Simulation summary

formula & space group & system & functional & remark & result & experimental value \\
\hline
SiSn & Pmma & - & DFT (LDA) & - & cell parameter a 4.145 Å; unit-cell edge length b 4.222 Å; c 5.981 Å; crystal density 4.658 g cm⁻³; mean nearest-neighbor separation 2.496 Å; shortest Sn–X distance (X any atom) 2.574 Å & - \\
Pb$_{2}$AsTaO$_{6}$ & No. 38 & +1% [001] uniaxial strain & DFT-PBEsol & - & cell parameter a 8.132 Å; unit-cell edge length b 5.774 Å; c 6.256 Å; crystal density 8.664 g cm⁻³; mean nearest-neighbor separation 1.958 Å; minimum distance from As to its nearest neighbors 1.794 Å & - \\
39R-SiC & - & +1.5% [0001] uniaxial strain & DFT-PBEsol & - & cell parameter a 3.077 Å; c 99.70 Å; crystal density 3.177 g cm⁻³; mean nearest-neighbor separation 1.890 Å; minimum distance from Si to its nearest neighbors 1.889 Å; distance from Si to its farthest first-shell neighbor 1.915 Å & unstrained SiC (33R, R3m): a = 3.073, c = 82.96 Å; unstrained SiC (phase not stated): density = 3.2 g/cm³ (fiber) \\
MnNdB$_{4}$ & No. 55 & - & DFT-PBE & - & cell parameter a 6.017 Å; unit-cell edge length b 11.65 Å; c 3.504 Å & - \\
Ti$_{3}$N$_{2}$O$_{3}$ & No. 8 & - & DFT-r2SCAN & - & cell parameter a 9.705 Å; unit-cell edge length b 3.831 Å; c 9.844 Å; crystal density 3.986 g cm⁻³; mean nearest-neighbor separation 1.936 Å; lattice angle β of the conventional cell 90.51 deg & - \\
Ti$_{3}$HfSi$_{4}$ & No. 47 & -1% [010] uniaxial strain & DFT-PBEsol & - & cell parameter a 3.695 Å; unit-cell edge length b 4.192 Å; c 7.638 Å; crystal density 6.098 g cm⁻³; mean nearest-neighbor separation 2.638 Å; minimum distance from Si to its nearest neighbors 2.611 Å & - \\
RuWO5 & Amm2 & +1.5% biaxial strain in the (100) plane & DFT-PBEsol & - & cell parameter a 3.721 Å; unit-cell edge length b 3.963 Å; c 12.46 Å; crystal density 6.595 g cm⁻³; mean nearest-neighbor separation 1.889 Å; minimum distance from O to its nearest neighbors 1.800 Å & - \\
WTiZrSi$_{6}$ & No. 3 & +0.75% equibiaxial strain in (001) & DFT-r2SCAN & - & cell parameter a 4.811 Å; unit-cell edge length b 6.638 Å; c 4.774 Å; crystal density 6.154 g cm⁻³; mean nearest-neighbor separation 2.568 Å; minimum distance from W to its nearest neighbors 2.583 Å & - \\
tetragonal WNiSr$_{2}$O$_{6}$ & - & - & DFT-PBE & not the ground state & cell parameter a 5.589 Å; c 8.013 Å; crystal density 6.817 g cm⁻³; mean nearest-neighbor separation 2.082 Å & a = 5.564, c = 7.902 Å (292 K, powder XRD); WNiSr2O6 (tetragonal double perovskite, I4/m): density = 6.97 g/cm³ (powder, nanostructure, 292 K, X-ray density, nanocrystalline, 49 nm crystallites, XRD Rietveld refinement) \\
Al$_{2}$PAs & No. 8 & - & DFT-PBEsol & - & cell parameter a 13.06 Å; unit-cell edge length b 3.943 Å; c 6.822 Å; crystal density 3.070 g cm⁻³; mean nearest-neighbor separation 2.391 Å; lattice angle β of the conventional cell 100.1 deg & - \\
Nb$_{2}$ZrN$_{3}$ & No. 12 & - & DFT-PBE & - & cell parameter a 13.81 Å; unit-cell edge length b 3.170 Å; c 6.308 Å; crystal density 7.866 g cm⁻³; mean nearest-neighbor separation 2.202 Å; lattice angle β of the conventional cell 102.8 deg & - \\
SnZnCd & No. 187 & under an applied pressure of 8 GPa & DFT-PBE & - & cell parameter a 4.843 Å; c 8.853 Å; crystal density 8.215 g cm⁻³; mean nearest-neighbor separation 2.805 Å; d$_{avg}$ (Sn site to first-shell neighbours) 2.994 Å & - \\